formula, symmetry, functional, bulk modulus [GPa], experimental value
ordered Hf0.75Zr0.25N, P63/mmc, r²SCAN, 272, -
Mg4VO5, C2/m, r²SCAN+U, 170, -
Mg8PdPt2, C2/m, r²SCAN, 65, -
Cu3Au-type Sc3In, -, r²SCAN, 66, -
Cs3Fe2F9, P63/mmc, r²SCAN+U, 25, -
KMgAs, P4/nmm, r²SCAN+rVV10, 32, -
Ta4Nb2C5, C2/m, r²SCAN, 272, -
CsBa2Cr2F11, I4/mmm, r²SCAN+U, 43, -
CoGa4Al, I4/mcm, PBEsol, 101, -
Magnéli phase V5O9, -, r²SCAN+U, 194, -
Ca5Al2, R-3m, r²SCAN, 29, -
rock-salt zinc oxide, Fm-3m, r²SCAN, 193, "bulk modulus = 202.5 GPa (powder, 300 K, high-pressure X-ray diffraction)"
Cd2OTe, I-42d, r²SCAN, 66, -
Fe9Ga, P4/mmm, r²SCAN, 165, -
sodium indate, R-3m, r²SCAN, 106, -
CsCl-type CaCd, -, r²SCAN, 35, -